First-principles data

Task: estimate the PET-OMAD-S (machine-learned potential) result for GaAlAsSb in Pmc21.
Answer: shear modulus (Hill average) 30.28 GPa, Young's modulus (Hill average) 76.88 GPa, Poisson's ratio (Hill average) 0.270, Vickers hardness (empirical estimate) 4.572 GPa, longitudinal speed of sound in a polycrystal 4.502 km/s and transverse speed of sound in a polycrystal 2.528 km/s

Q: What does HSE06 hybrid DFT give for B2Al4P5As in P3m1 (remark: without LO-TO splitting)?
A: The highest zone-center phonon is 730 cm⁻¹.

In experiments on unstrained Ni3Co (alloy, Fm-3m), the saturation moment per atom is 0.9625 μB (magnetic induction).
Task: estimate the HSE06 hybrid DFT result for L12 Ni3Co in Pm-3m (+2.4% biaxial strain in the (001) plane) (remark: doubtful: the cells may be in different spin or electronic states, so their differences needn't come from the stated change).
Answer: magnetic moment 1.20 μB per atom

Task: estimate the BEEF-vdW result for Ag2HgSnS3Se in Cm (under uniaxial strain of -1% in the [010] direction).
Answer: energy relative to the unstrained cell 0.326 meV/atom and uniaxial stress, positive in tension -0.371 GPa

Q: What does r2SCAN meta-GGA give for MgRuSn in Pmmm?
A: The density is 6.630 g/cm³, the mean distance to the nearest neighbour is 2.694 Å, the lattice constant a is 3.040 Å, the lattice constant b is 4.370 Å, the lattice constant c is 4.600 Å and the mean distance from the Sn site to its 4 nearest neighbours is 2.662 Å.

Task: estimate the DFT (PBEsol) result for MgHg2Zn3S6 in P3m1 (P = 1 GPa).
Answer: lowest optical phonon at the zone centre (negative if imaginary) 20.25 cm⁻¹

When AlAsO4 (P3121) is measured, the volume is 13.68 Å³/atom (diffraction).
Q: What does PET-OMAD-S (machine-learned potential) give for AlAsO4 in Cmcm?
A: The volume is 10.6 Å³ per atom.

Q: What does rev-vdW-DF2 give for BaPbI in R-3m (under uniaxial strain of +3% in the [11-20] direction)?
A: The energy relative to the unstrained cell is 2.481 meV/atom and the uniaxial stress, positive in tension is 0.581 GPa.